We ran PBEsol on ordered Ga2Sb0.5P1.5As [Cm, monoclinic] (-1% equibiaxial strain in (001)) and found that its longest Ga bond length in the first coordination shell is 2.486 Å and its (001) out-of-plane strain is 0.877 %.

When Ba2MnMoO6 [Fm-3m, cubic] (+1.5% equibiaxial strain in (001)) is calculated with HSE06, the net magnetization is 0.50 Bohr magnetons per atom.

When ZrSi2N4 [Pm, monoclinic] ([100] axis strained uniaxially by +1%) is calculated with PBE0, the computed Eg (direct) is 4.183 eV.

We ran PBE on layered LiCoO2 (remark: without LO-TO splitting) and found that its top zone-centre optical mode is 569 cm-1. As measured, LiCoO2 (R-3m) has a highest zone-centre phonon of 595 cm⁻¹ (rhombohedral layered, Raman spectroscopy).

We ran HSE06@PBE on YLaSi2O7 [C2] and found that its computed Eg (direct) is 6.686 eV.

When Pb4S2SeTe [Pm] is calculated with r2SCAN+rVV10, the mean radius of the first coordination shell around the lead site is 2.952 Å.

When cubic LaAlO3 [Pm-3m, cubic] ([001] axis strained uniaxially by +2%) is calculated with PET-OMat-S (machine-learned potential), the E(ε) − E(0) is 3.315 meV per atom and the σ (uniaxial, tension positive) is 4.747 GPa.

We ran PBEsol on fcc Cu and found that its C44 is 93.05 GPa, its polycrystalline Poisson's ratio ν (Hill average) is 0.342, its longitudinal wave velocity of the polycrystalline aggregate is 5.167 km/s, its polycrystalline transverse sound velocity is 2.529 km/s and its elastic-constant Debye temperature TD is 375.9 K. As measured, it has a C44 of 75.3 GPa (cubic, single crystal, 298 K, adiabatic), a Poisson's ratio of 0.326, a longitudinal speed of sound of 5 km/s (298 K), a transverse speed of sound of 2.33 km/s (293 K, ultrasonic) and a Debye temperature of 310 K (fcc, approximate, temperature dependent).